With r²SCAN, we obtain for the Np-Rh-Ga compound NpRhGa5 (P4/mmm, No. 123) a theoretical E_gap of 0.00 eV.
With HSE, we obtain for Mg2NbN3 (Cmc21) a theoretical E_gap of 3.80 eV.
With r²SCAN, we obtain for Ba2TiO4 (dibarium titanate) (I4/mmm, No. 139) a theoretical E_gap of 2.20 eV.
With G0W0 with spin-orbit coupling, we obtain for K2LiGaAs2 (Cmce) a theoretical E_gap of 1.87 eV.
Calculations on AgNbO3 (silver metaniobate) (C2/m, No. 12) with HSE yield a theoretical E_gap of 3.06 eV. Measurements on AgNbO3 (phase not stated) find a band gap of 2.86 eV.
With HSE06+D3, we obtain for ordered LiMg0.5Cd0.5P (P-4m2, No. 115) a theoretical E_gap of 1.99 eV.
Calculations on CaZn2N2 (calcium zinc nitride) (P-3m1, No. 164) with HSE yield a theoretical E_gap of 1.87 eV. In the lab, it shows a band gap of 1.8 eV (trigonal P-3m1, powder, 300 K, diffuse reflectance).
Calculations on Ge3Sb4O12 (I-43d, No. 220) with HSE yield a theoretical E_gap of 4.75 eV.
With HSE06+D3, we obtain for BN (boron nitride) (Fmm2, No. 42) a theoretical E_gap of 4.77 eV. In experiments on BN (hexagonal, P63/mmc), the band gap is 5.96 eV.
With r²SCAN, we obtain for the Ca-Au-Ga compound CaAu3Ga3 (P21/m, No. 11) a theoretical E_gap of 0.00 eV.
With r²SCAN, we obtain for MgNiO2 (magnesium nickel oxide) (P4/mmm, No. 123) a theoretical E_gap of 2.46 eV.
With HSE, we obtain for Ag2BeSiSe4 (Pc, No. 7) a theoretical E_gap of 2.53 eV.